Calculated properties

In the lab, unstrained CaF2 (Fm-3m) shows a smallest direct gap of 12.1 eV (far-UV reflectance).
Task: estimate the GW (G0W0 from PBEsol) result for tetragonal CaF2 [P42/mnm, No. 136] (+3.6% biaxial strain in the (001) plane).
Answer: calculated lowest direct bandgap 10.23 eV

Task: estimate the LDA result for Mg3ZnO4 [Pm-3m].
Answer: calculated lowest direct bandgap 3.759 eV

Q: What does rVV10 give for BiScO3 [P3m1]?
A: The calculated lowest direct bandgap is 1.281 eV.

Q: What does PBE0@PBE give for Na2PtCl6 [Fm-3m]?
A: The calculated lowest direct bandgap is 3.681 eV.

Q: What does HSE06@PBE give for BAlN2 [C2]?
A: The calculated lowest direct bandgap is 4.032 eV.

Task: estimate the PBE result for B4NP3 [Pmm2].
Answer: calculated lowest direct bandgap 0.703 eV

Task: estimate the HSE06@PBE result for a nanosheet of CdO4Sn3 (-2% uniaxial strain in its plane, at right angles to a shortest lattice vector).
Answer: calculated lowest direct bandgap 2.525 eV

In the lab, unstrained CuGaSSe (I-42d) shows a band gap of 2.08 eV (experimental value quoted from Samanta).
Q: What does PBE give for CuGaSSe [Pmm2] (-1% biaxial strain in the (001) plane) (remark: doubtful: the gap is so narrow that the bands may be crossed or inverted)?
A: The calculated lowest direct bandgap is 0.061 eV.

In the lab, CSi (cubic, F-43m) shows a smallest direct gap of 6.0 eV (300 K).
Task: estimate the HSE06@PBE result for 4H-CSi.
Answer: calculated lowest direct bandgap 4.410 eV

Q: What does r2SCAN+D3(BJ) give for monoclinic AlGa3P4 [Cm, No. 8]?
A: The calculated lowest direct bandgap is 1.906 eV.

In the lab, unstrained SiO2 (P42/mnm) shows an optical gap of 8.75 eV (single crystal, 290 K, optical absorption threshold).
Q: What does PBE+D3 give for SiO2 [C2/c] (-0.75% biaxial strain in the (001) plane)?
A: The calculated lowest direct bandgap is 5.819 eV.

Q: What does PBE0@PBE give for tetragonal AgORb [I4/mmm, No. 139] (-1% biaxial strain in the (100) plane)?
A: The calculated lowest direct bandgap is 3.698 eV.

Task: estimate the r2SCAN result for MgCd5S6 [P31m].
Answer: calculated lowest direct bandgap 1.974 eV

Q: What does PBE0 give for orthorhombic BrCsGeI2 [Pmmm, No. 47] (+2% uniaxial strain along [100])?
A: The calculated lowest direct bandgap is 3.227 eV.

Q: What does GW (G0W0 from PBE) give for trigonal C2HfSi [P3m1, No. 156]?
A: The calculated lowest direct bandgap is 1.300 eV.

As measured, AgBr (phase not stated) has a smallest direct gap of 4.44 eV (4.2 K, exciton peak plus binding energy, optical absorption).
Q: What does GW (G0W0 from PBE) give for B1 AgBr?
A: The calculated lowest direct bandgap is 3.959 eV.

Task: estimate the PBE result for PbIn2ZrO6 [R32] (at 1.5 GPa).
Answer: calculated lowest direct bandgap 2.141 eV

Task: estimate the LAK result for GeSc2Se2Te2 [I-4m2] (+3% uniaxial strain along [100]).
Answer: calculated lowest direct bandgap 0.711 eV

Q: What does SCAN give for cubic Br3CsPb (+2% biaxial strain in the (111) plane)?
A: The calculated lowest direct bandgap is 1.849 eV.

Experiment gives unstrained S2Sn (CdI2 type (C6), P-3m1) a smallest direct gap of 2.88 eV (direct transition, optical absorption).
Task: estimate the vdW-DF-cx result for 2H-S2Sn [P-3m1, No. 164] (+2.4% biaxial strain in the (0001) plane, other dimensions held).
Answer: calculated lowest direct bandgap 1.131 eV

Task: estimate the GW (G0W0 from PBE) result for orthorhombic Al4As3P [Pmm2, No. 25].
Answer: calculated lowest direct bandgap 2.045 eV

Task: estimate the PBE result for tetragonal KO6ScZr2 [I-42m, No. 121].
Answer: calculated lowest direct bandgap 3.054 eV

Q: What does PBEsol give for tetragonal O4SiZr [P-4m2, No. 115]?
A: The calculated lowest direct bandgap is 2.313 eV.

Q: What does HSE06@PBE give for monoclinic GeRb2S3 [C2/m, No. 12]?
A: The calculated lowest direct bandgap is 3.401 eV.

Task: estimate the PBE result for GeSnBr2I2 [R3m] (-2.4% uniaxial strain along [1-100]).
Answer: calculated lowest direct bandgap 1.811 eV

Q: What does GW (G0W0 from PBE) give for InSc3N4 [P-6m2]?
A: The calculated lowest direct bandgap is 1.807 eV.

Q: What does LDA give for a nanosheet of Bi2S3 (on the lattice of Bi2Se3)?
A: The calculated lowest direct bandgap is 1.266 eV.

Q: What does HSE06 give for orthorhombic CdO4SnZn [Pmc21, No. 26] (at 16 GPa)?
A: The calculated lowest direct bandgap is 2.641 eV.

Q: What does HSE06@PBE give for 3R-MoS2 (+1.5% biaxial strain in the (0001) plane)?
A: The calculated lowest direct bandgap is 2.077 eV.

When BrTl (CsCl structure, Pm-3m) is measured, the smallest direct gap is 3.02 eV (4.2 K, X6+ to X6-).
Task: estimate the PBE result for TlI-type BrTl.
Answer: calculated lowest direct bandgap 2.077 eV

Task: estimate the PBE result for tetragonal HfSe8Zr3 [P-42m, No. 111].
Answer: calculated lowest direct bandgap 0.492 eV

Q: What does PBE give for trigonal AlGaN2 [P3m1, No. 156]?
A: The calculated lowest direct bandgap is 2.696 eV.